Q: What does GGA-PBEsol give for In2Ga2As3Sb (space group R3m, no. 160) (-1.5% uniaxial deformation along [0001])?
A: The volume is 26.7 Å³/atom.

Q: What does PET-OMat-S (machine-learned potential) give for Fe2P-type Pd2Ge (+1.5% isotropic strain within the (10-10) plane)?
A: The volume is 15.5 Å³/atom.

Q: What does GFN1-xTB (tight binding) give for hcp Cu?
A: The volume is 14.0 Å³/atom.
In experiments on Cu (Fm-3m), the volume is 11.81 Å³/atom (diffraction).

Q: What does DFT-LDA give for Mg2PI (space group P3m1, no. 156)?
A: The volume is 29.0 Å³/atom.

Task: estimate the GGA-PBE result for rutile PdF2.
Answer: volume 14.2 Å³/atom
Experimentally, PdF2 (P42/mnm) has a volume of 13.87 Å³/atom (diffraction).

Task: estimate the SevenNet-0 (machine-learned potential) result for CePdGa6 (space group P4/mmm) (-1% biaxial strain in the (100) plane).
Answer: volume 19.0 Å³/atom

Task: estimate the SevenNet-l3i5 (machine-learned potential) result for K2SbNbO6 (space group Fm-3m).
Answer: volume 13.1 Å³/atom

Task: estimate the GFN1-xTB (tight binding) result for TaMo3S8 (space group Pmm2) (-0.8% uniaxial strain along [001]) (remark: doubtful: it relaxed to a cell whose proportions differ from the given one's by over 8%).
Answer: volume 17.3 Å³/atom